{"formula": "rock-salt strontium selenide", "sg": "Fm-3m", "expt.": "volume 30.23 Å³/atom (diffraction)", "xc": "PET-OMAD-S (machine-learned potential)", "cell volume per atom [Å³ per atom]": 30}
{"formula": "Mo3TaW3", "sg": "Cm", "xc": "EAM (force field)", "B0 [GPa]": 273}